With HSE06, we obtain for orthorhombic TmFeO3 a frequency of the highest optical mode at Γ calculated with the HSE06 hybrid functional, neglecting LO–TO splitting of 671 cm⁻¹, an IR intensity of the strongest mode (HSE06) of 940 km/mol per formula unit, a HSE06 total integrated infrared absorption intensity per unit volume of 89.73 km/mol per Å³, a relative contribution of the most intense peak to the total infrared intensity at the HSE06 level of 19 % and a ν (strongest IR line, HSE06) of 318 cm⁻¹.

Calculations on cubic SrCu3Ge4O12 in Im-3, cubic with HSE06 yield a frequency of the highest optical mode at Γ calculated with the HSE06 hybrid functional, neglecting LO–TO splitting of 724 cm⁻¹, an IR intensity of the strongest mode (HSE06) of 4886 km/mol per formula unit, a HSE06 total integrated infrared absorption intensity per unit volume of 80.21 km/mol per Å³ and a relative contribution of the most intense peak to the total infrared intensity at the HSE06 level of 32 %.

Calculations on monoclinic CsCu3TiSe4 in P2_1/m, monoclinic with HSE06 yield a frequency of the highest optical mode at Γ calculated with the HSE06 hybrid functional, neglecting LO–TO splitting of 379 cm⁻¹, an absolute Raman efficiency of the dominant line in the 150 to 450 cm⁻¹ window at the HSE06 level of 1177.2 10⁻⁹ per cm and steradian, a total Raman scattering efficiency in the 150–450 cm⁻¹ range (HSE06, LO modes excluded) of 2137.5 10⁻⁹ per cm and steradian, an integrated intensity of the strongest Raman peak between 150 and 450 cm⁻¹ relative to the whole spectrum (HSE06) of 30 % and a position of the strongest Raman peak between 150 and 450 cm⁻¹ (HSE06) of 221 cm⁻¹.

Calculations on tetragonal Sr2GaSbO6 in I4/m, tetragonal with HSE06 yield a frequency of the highest optical mode at Γ calculated with the HSE06 hybrid functional, neglecting LO–TO splitting of 800 cm⁻¹, an IR intensity of the strongest mode (HSE06) of 1738 km/mol per formula unit, a HSE06 total integrated infrared absorption intensity per unit volume of 63.14 km/mol per Å³ and a relative contribution of the most intense peak to the total infrared intensity at the HSE06 level of 23 %.

With HSE06, we obtain for monoclinic CaLaGa3OS6 in P2_1, monoclinic a frequency of the highest optical mode at Γ calculated with the HSE06 hybrid functional, neglecting LO–TO splitting of 647 cm⁻¹, an absolute Raman efficiency of the dominant line in the 150 to 450 cm⁻¹ window at the HSE06 level of 277.8 10⁻⁹ per cm and steradian, a total Raman scattering efficiency in the 150–450 cm⁻¹ range (HSE06, LO modes excluded) of 1085.8 10⁻⁹ per cm and steradian, an integrated intensity of the strongest Raman peak between 150 and 450 cm⁻¹ relative to the whole spectrum (HSE06) of 20 % and a position of the strongest Raman peak between 150 and 450 cm⁻¹ (HSE06) of 322 cm⁻¹.

As measured, Na6MnCl8 (Fm-3m) has a highest zone-centre phonon of 208 cm⁻¹ (powder, Raman). With HSE06, we obtain for Suzuki-type Na6MnCl8 a frequency of the highest optical mode at Γ calculated with the HSE06 hybrid functional, neglecting LO–TO splitting of 221 cm⁻¹, an IR intensity of the strongest mode (HSE06) of 1602 km/mol per formula unit, a HSE06 total integrated infrared absorption intensity per unit volume of 5.49 km/mol per Å³, a relative contribution of the most intense peak to the total infrared intensity at the HSE06 level of 82 % and a ν (strongest IR line, HSE06) of 162 cm⁻¹.

With HSE06+D3, we obtain for GeS2 in Ibam a frequency of the highest optical mode at Γ calculated with the HSE06 hybrid functional, neglecting LO–TO splitting of 471 cm⁻¹, a relative contribution of the most intense peak to the total infrared intensity at the HSE06 level of 77 %, an IR intensity of the strongest mode (HSE06) of 554 km/mol per formula unit, a HSE06 total integrated infrared absorption intensity per unit volume of 9.74 km/mol per Å³ and a ν (strongest IR line, HSE06) of 344 cm⁻¹.

With HSE06, we obtain for tetragonal Zn2OSe in I-42d, tetragonal a frequency of the highest optical mode at Γ calculated with the HSE06 hybrid functional, neglecting LO–TO splitting of 455 cm⁻¹, an IR intensity of the strongest mode (HSE06) of 882 km/mol per formula unit, a HSE06 total integrated infrared absorption intensity per unit volume of 28.77 km/mol per Å³, a relative contribution of the most intense peak to the total infrared intensity at the HSE06 level of 46 % and a ν (strongest IR line, HSE06) of 404 cm⁻¹.

With HSE06, we obtain for Cd2OS in I-42d a frequency of the highest optical mode at Γ calculated with the HSE06 hybrid functional, neglecting LO–TO splitting of 431 cm⁻¹, an IR intensity of the strongest mode (HSE06) of 710 km/mol per formula unit, a HSE06 total integrated infrared absorption intensity per unit volume of 23.26 km/mol per Å³, a relative contribution of the most intense peak to the total infrared intensity at the HSE06 level of 38 % and a ν (strongest IR line, HSE06) of 246 cm⁻¹.

Experiment gives CuMnO2 (C2/m) a highest zone-centre phonon of 688.7 cm⁻¹ (powder, Raman scattering). With HSE06, we obtain for CuMnO2 in C2/m a frequency of the highest optical mode at Γ calculated with the HSE06 hybrid functional, neglecting LO–TO splitting of 711 cm⁻¹, an IR intensity of the strongest mode (HSE06) of 1202 km/mol per formula unit, a HSE06 total integrated infrared absorption intensity per unit volume of 47.26 km/mol per Å³, a relative contribution of the most intense peak to the total infrared intensity at the HSE06 level of 55 % and a ν (strongest IR line, HSE06) of 513 cm⁻¹.

With HSE06+D3, we obtain for orthorhombic CBr3F in Pnma, orthorhombic a frequency of the highest optical mode at Γ calculated with the HSE06 hybrid functional, neglecting LO–TO splitting of 1107 cm⁻¹, a relative contribution of the most intense peak to the total infrared intensity at the HSE06 level of 34 %, an IR intensity of the strongest mode (HSE06) of 377 km/mol per formula unit, a HSE06 total integrated infrared absorption intensity per unit volume of 8.54 km/mol per Å³ and a ν (strongest IR line, HSE06) of 731 cm⁻¹.

With HSE06, we obtain for cubic Gd2Zr2O7 in Fd-3m, cubic a frequency of the highest optical mode at Γ calculated with the HSE06 hybrid functional, neglecting LO–TO splitting of 779 cm⁻¹, a Raman scattering efficiency of the strongest peak above 50 cm⁻¹ (HSE06) of 217.0 10⁻⁹ per cm and steradian, a HSE06-calculated total Raman efficiency S_tot for shifts above 50 cm⁻¹ without LO lines of 347.0 10⁻⁹ per cm and steradian, a HSE06 area fraction of the strongest peak in the Raman spectrum of 63 % and a position of the strongest Raman peak (HSE06) of 301 cm⁻¹.